Simulation summary

According to DFT-PBEsol, cadmium tin selenide (Cd2SnSe3) (P-3m1, No. 164) has a formation energy of -0.53 eV per atom. According to vdW-DF-C09, barium indium rhenium oxide (Ba2InReO6) (Fm-3m, No. 225) (remark: doubtful: it includes the strain energy of another functional's geometry) has a formation energy of -2.45 eV per atom. At the DFT-PBEsol level, barium strontium titanium oxide (BaSrTi2O6) (Pm, No. 6) shows a formation energy of -3.25 eV per atom. At the r²SCAN+rVV10 level, LaAu (Pm-3m) shows a formation energy of -0.84 eV per atom. At the r²SCAN+D3(BJ) level, B2 LiCl shows a formation energy of -1.83 eV per atom. In the lab, LiCl (Fm-3m) shows a formation enthalpy of -408.6 kJ/mol (298 K). At the LAK level, tungsten molybdenum silicide (W2MoSi6) (C2/m, No. 12) (remark: doubtful: it includes the strain energy of another functional's geometry) shows a formation energy of -0.27 eV per atom. At the vdW-DF-C09 level, lead niobium tin oxide (Pb2NbSnO6) (P4/mmm, No. 123) (remark: doubtful: it includes the strain energy of another functional's geometry) shows a formation energy of -1.86 eV per atom. At the DFT-PBE level, hafnium tungsten telluride (HfWTe4) (P2/m, No. 10) (remark: doubtful: it includes the strain energy of another functional's geometry) shows a formation energy of -0.29 eV per atom. According to PET-OMat-S (machine-learned potential), ordered SiS0.5Se1.5 (C2, No. 5) has a formation energy of -0.47 eV per atom. At the DFT-r2SCAN level, Ce2YScO6 (P3m1) (remark: doubtful: it includes the strain energy of another functional's geometry) shows a formation energy of -3.69 eV per atom. According to PET-MAD-S 1.6 (machine-learned potential), GaIn3PSb3 (Amm2, No. 38) has a formation energy of -0.25 eV per atom. According to DFT-PBE, Sc2GeTiO7 (Cm, No. 8) has a formation energy of -2.93 eV per atom. At the DFT (LDA) level, indium gallium aluminum phosphide (In4GaAlP6) (P3m1, No. 156) (remark: doubtful: it includes the strain energy of another functional's geometry) shows a formation energy of -0.27 eV per atom. According to SCAN, titanium tantalum niobium nitride (TiTaNbN3) (C2/m, No. 12) (remark: doubtful: it includes the strain energy of another functional's geometry) has a formation energy of -1.33 eV per atom. At the SevenNet-0 (machine-learned potential) level, thallium technetium oxide (TlTcO4) (I41/a, No. 88) shows a formation energy of -1.39 eV per atom. According to PET-OMat-S+D3(BJ) (machine-learned potential), cesium tin zinc bromide (Cs2SnZnBr6) (I4/m, No. 87) has a formation energy of -1.48 eV per atom. At the DFT-PBEsol level, rock-salt GeC (Fm-3m, No. 225) shows a formation energy of 1.15 eV per atom. According to PBE+D3(BJ), bismuth telluride (BiTe) (F-43m, No. 216) has a formation energy of 0.30 eV per atom. In experiments on BiTe (P-3m1), the formation enthalpy is -34 kJ/mol, or -0.1762 eV/atom (298 K, EMF of concentration cells). According to DFT-PBEsol, GeSn2N4 (Pm) has a formation energy of 0.11 eV per atom. According to DFT-PBEsol, copper zinc lead sulfide (Cu2ZnPbS4) (I-42m, No. 121) has a formation energy of -0.39 eV per atom. According to DFT-PBE, intermetallic YAu2 (I4/mmm, No. 139) has a formation energy of -0.88 eV per atom. In experiments on it, the formation enthalpy is -253.8 kJ/mol (high-temperature direct synthesis calorimetry). According to DFT-PBE, NiGeC (F-43m, No. 216) has a formation energy of 1.05 eV per atom. According to RPBE, Mn5O8 (C2/m) (remark: doubtful: it includes the strain energy of another functional's geometry) has a formation energy of -1.56 eV per atom. According to DFT (LDA), YInN2 (P3m1) (remark: doubtful: it includes the strain energy of another functional's geometry) has a formation energy of -1.07 eV per atom. According to DFT (LDA), ordered In1.5Al0.5O3 (R3, No. 146) (remark: doubtful: it includes the strain energy of another functional's geometry) has a formation energy of -2.20 eV per atom. According to DFT-PBE, Zn6SeSTe4 (C222) has a formation energy of -0.53 eV per atom. At the DFT-r2SCAN level, SnGe2SiO8 (Cmm2) shows a formation energy of -2.02 eV per atom. According to DFT-PBEsol, Sr2MnCoO6 (P4/mmm) has a formation energy of -2.09 eV per atom. According to DFT-PBE, hafnium niobium silicide (Hf3Nb3Si2) (R32, No. 155) (remark: doubtful: it includes the strain energy of another functional's geometry) has a formation energy of -0.27 eV per atom. According to DFT-PBE, wurtzite ZnS (started as wurtzite) (remark: doubtful: it includes the strain energy of another functional's geometry) has a formation energy of -0.81 eV per atom. In experiments on ZnS (phase not stated), the formation enthalpy is -205.98 kJ/mol (298.15 K). At the DFT-PBE level, intermetallic V3PdCd8 (P4/mmm, No. 123) (remark: not the ground state) shows a formation energy of 0.19 eV per atom. At the SevenNet-0 (machine-learned potential) level, Sr2SbTaO6 (P4/mmm, No. 123) shows a formation energy of -2.45 eV per atom.